DFT results

Q: What does PBEsol give for orthorhombic ScRuGa [Cmcm] (remark: without LO-TO splitting)?
A: The top zone-centre optical mode is 287 cm-1.

Task: estimate the LDA result for Sn3Si2Ge [Cm].
Answer: atomic volume 26.1 A^3/atom

Q: What does SevenNet-l3i5+D3(BJ) (machine-learned potential) give for tetragonal CsRb$_2$KS$_2$ [P$\bar{4}$m2]?
A: The Hill shear modulus is 5.97 GPa, the E$_{VRH}$ is 16.05 GPa, the C11 is 24.90 GPa, the C12 is 16.44 GPa, the C13 is 10.39 GPa and the C33 is 29.62 GPa.

Task: estimate the mBEEF result for rhombohedral Sm$_6$IrO$_{12}$ [R$\bar{3}$] (remark: doubtful).
Answer: total magnetic moment per atom 1.42 μB/atom

Task: estimate the EAM (force field) result for cubic ZrPtNi$_4$ [F$\bar{4}$3m] (at a pressure of 7.5 GPa) (remark: without LO-TO splitting).
Answer: top zone-centre optical mode 441 cm-1

Q: What does HSE06 give for tetragonal LaRhAsO [P4/nmm]?
A: The theoretical E$_g$ is 0.00 eV.

Task: estimate the HSE06 result for hexagonal LiRh [P$\bar{6}$m2].
Answer: density of electronic states g(E) within roughly 0.2 eV on either side of the Fermi level 0.548 states/eV per atom

Task: estimate the HSE12s result for monoclinic CaBeSe$_2$ [Cm].
Answer: theoretical E$_g$ 2.79 eV

Task: estimate the HSE06 result for RhAl3 [Pm-3n].
Answer: density of electronic states g(E) within roughly 0.2 eV on either side of the Fermi level 0.167 states/eV per atom

Task: estimate the PBEsol result for Li2MgZnAs2 [P-4m2] (2 + 2 superlattice).
Answer: ΔH$_f$ -0.61 eV atom⁻¹

Q: What does HSE06 give for CuAu5 [Cmmm]?
A: The ΔH$_f$ is -0.03 eV atom⁻¹.

Task: estimate the BEEF-vdW result for triclinic Ti$_2$S$_4$Br$_3$Cl [P1].
Answer: average electron effective mass 3.34 m0

Task: estimate the HSE06 result for FeSi-type RuSi (+1% axial strain in the [110] direction).
Answer: theoretical E$_g$ 0.71 eV
Measurements on unstrained RuSi (P213) find a band gap of 0.26 eV (electrical transport).

Task: estimate the HSE06 result for A15 V$_3$Sn (+1% equibiaxial strain in (001)).
Answer: lowest zone-center optical phonon frequency (negative if imaginary) 86.30 cm-1

Q: What does PBEsol give for orthorhombic PdAu$_5$ [Cmmm] (remark: without LO-TO splitting)?
A: The top zone-centre optical mode is 169 cm-1.

Q: What does HSE06 give for orthorhombic BaCu$_4$Sb$_2$ [Cmmm]?
A: The ΔH$_f$ is -0.35 eV atom⁻¹.

Task: estimate the PET-OMAD-S (machine-learned potential) result for tetragonal ZrNbTa$_2$Ge$_2$ [P4mm].
Answer: C11 194.1 GPa, C12 200.9 GPa, C13 93.24 GPa, C33 324.8 GPa and C44 54.99 GPa

Task: estimate the LDA result for trigonal SrAg$_2$Se$_2$ [P$\bar{3}$m1].
Answer: lowest zone-center optical phonon frequency (negative if imaginary) 58.80 cm-1

Task: estimate the PBEsol result for MgCd3SeTe3 [Pmm2] (+1% uniaxial strain along [010]) (remark: doubtful).
Answer: ε$_s$ 10.7

Q: What does HSE06 give for monoclinic In$_2$Ge$_2$ScGaTe$_6$ [C2]?
A: The ΔH$_f$ is -0.42 eV atom⁻¹.

Q: What does r2SCAN give for orthorhombic Cr$_2$FeAl [Pmmm] (+2.4% equibiaxial strain in (001)) (remark: without LO-TO splitting)?
A: The top zone-centre optical mode is 387 cm-1.

Task: estimate the r2SCAN result for rhombohedral RaSrBr$_4$ [R$\bar{3}$m] (+1% equibiaxial strain in (0001)) (remark: without LO-TO splitting).
Answer: top zone-centre optical mode 119 cm-1

Q: What does PET-MAD-S 1.6+D3(BJ) (machine-learned potential) give for rhombohedral NaIF$_6$ [R$\bar{3}$]?
A: The atomic volume is 14.9 A^3/atom.

Task: estimate the MACE-MPA-0 (machine-learned potential) result for triclinic Zn$_2$SnSiAs$_2$P$_2$ [P1].
Answer: atomic volume 22.7 A^3/atom